First-principles data

AgCu3Zn4 in P4/mmm, tetragonal, Ga_Cu center (site 3 of 3), 1 in 12 by HISS → density of states within about 0.4 eV of the Fermi energy 0.205 states/eV per atom
MnCo5Ga2 in I4/mmm, (100) surface, 10.0 Å film by GAM → work function Φ 4.51 eV
Pt3Cu5 in Cmmm, orthorhombic, Cd_Cu center (site 1 of 3), 1 in 20 by HSE06 hybrid DFT → density of states within about 0.4 eV of the Fermi energy 0.350 states/eV per atom
PtNi5Al6 in Pmmm, orthorhombic, neutral V_Ni center (site 1 of 3), 24-atom cell by r2SCAN meta-GGA → density of states within about 0.4 eV of the Fermi energy 0.402 states/eV per atom
YSc2Pt9 in P4/mmm, tetragonal, neutral V_Sc center, 24-atom cell, from the pure elements by r2SCAN meta-GGA → energy of formation 5.58 eV
KGa in Pnma, (010) surface, 8.9 Å film by mTASK → E_vac − E_VBM 1.50 eV
ScPtIn2(001) surface in Cmcm, orthorhombic, 15.1 Å film by r2SCAN+SOC → density of states within about 0.2 eV of the Fermi energy 0.468 states/eV per atom
WO3 in R-3c, rhombohedral by DFT (PBEsol) (remark: doubtful) → me* 0.25 m0 [expt.: WO3 (P21/c): electron mass = 0.9 m_e (298 K, approximate value)]
Li4CdN2 in C2/m, monoclinic by DD-r2SCANH → median energy of optical transitions 5.081 eV
Zn2NBr(100) surface in Pna2_1, orthorhombic, 12.4 Å film by HISS+SOC → calculated minimum vertical band gap 3.394 eV [expt.: bulk Zn2NBr (Pna21): band gap = 3.28 eV]
MgMnPd6 in I4mm, tetragonal by DFT (PBEsol) (remark: without LO-TO splitting) → highest optical phonon frequency at Γ 265 1/cm
TiRh3 in Pm-3m, Y substituting for Rh, 1 in 24 by r2SCAN meta-GGA → substitution energy E_sub 1.07 eV
Ag2HgSnSe2Te2 in C2, monoclinic, Pb_Ag center, 1 in 8 by r2SCAN meta-GGA → substitution energy E_sub 0.14 eV
SrHOI in P6_3mc, hexagonal by HISS → calculated energy gap 5.02 eV
CoNi(100) surface in Pnma, orthorhombic, 8.5 Å film by HSE06 hybrid DFT → calculated energy gap 0.00 eV
CaBe2Ge2-type CeNi2As2(100) surface, 8.3 Å film by DFT (PBEsol) → work function Φ 4.08 eV
Co2AgAl(11-20) surface in P-6m2, hexagonal, 8.0 Å film by HISS → total magnetic moment per atom 0.97 μB per atom
LaIrRhAs2 in Cmme, orthorhombic by r2SCAN meta-GGA → lattice constant a 6.164 Å, unit cell dimension b 6.171 Å, c lattice constant 9.855 Å
In3Al2P4As in Imm2, (010) surface, 8.1 Å film by HISS → calculated energy gap 1.94 eV
As2Se3 in C2/m, monoclinic, Ti_As center (6-fold site), 8.33% Ti by r2SCAN+rVV10 → lattice constant a 13.64 Å, unit cell dimension b 3.787 Å, c lattice constant 9.433 Å, average distance from the dopant site to its 6 nearest neighbors 2.588 Å, relative change in volume per atom 0.646 %
monoclinic ZrO2 in P2_1/c, monoclinic, W_Zr center, 1 in 8 by optB88-vdW → net spin magnetic moment per cell 2 μB
VOF(001) surface in Pnma, orthorhombic, 10.3 Å film by HISS → total magnetic moment per atom 0.67 μB per atom
SnSeTe in C2/m, monoclinic by TM (remark: doubtful: it includes the strain energy of another functional's geometry) → E_form -0.27 eV atom⁻¹
davemaoite (CaSiO3) in Pm-3m, cubic, Sb_Ca center, 1 in 8 by rMS-RPBEl (remark: doubtful: the cell's symmetry or starting geometry may have kept it from a lower structure) → calculated largest eigenvalue gap in the neighborhood of the Fermi level 4.305 eV, calculated energy of the lowest unoccupied state relative to the highest occupied state 0.000 eV